AgAlSnS4 [I-4]; DFT-r2SCAN; lowest optical phonon at the zone centre (negative if imaginary) 57.57 cm⁻¹; mean electronic relative permittivity 5.627; mean lattice thermal conductivity at 300 K 2.197 W/(m K); lattice thermal conductivity across the c axis at 300 K 2.139 W/(m K); lattice thermal conductivity along the c axis at 300 K 2.313 W/(m K); mean lattice thermal conductivity at 300 K with a single isotope of each element 2.212 W/(m K)
strontium lead niobium oxide SrPbNb$_{2}$O$_{8}$ [#12]; DFT-r2SCAN; formation energy -2.44 eV/atom
Cu$_{2}$HgSnSe$_{2}$Te$_{2}$ [#42], [010] axis strained uniaxially by -0.5%; SevenNet-0 (machine-learned potential); volume 28.4 Å³/atom
LuPt intermetallic [#63], constrained to the YPt lattice; DFT-r2SCAN; phonon-limited resistivity at 300 K 17.1 μΩ cm
Cd$_{2}$ZnSeSTe [#44]; DFT-HSE06; volume 27.6 Å³/atom
magnesium zinc selenide MgZnSe$_{2}$ [#122]; DFT-r2SCAN; lattice constant a 5.821 Å; lattice constant c 11.56 Å; density 4.198 g/cm³; mean distance to the nearest neighbour 2.490 Å; mean distance from Se to its 4 nearest neighbours 2.516 Å
lanthanum scandium oxide LaScO$_{3}$ [#74]; GW (G₀W₀@r2SCAN); calculated smallest direct gap 5.849 eV; vs lab value: LaScO3 (Pnma): band gap 6.0 eV (onset of optical conductivity)
actinium indium selenide AcInSe$_{2}$ [#166]; TM; volume 33.1 Å³/atom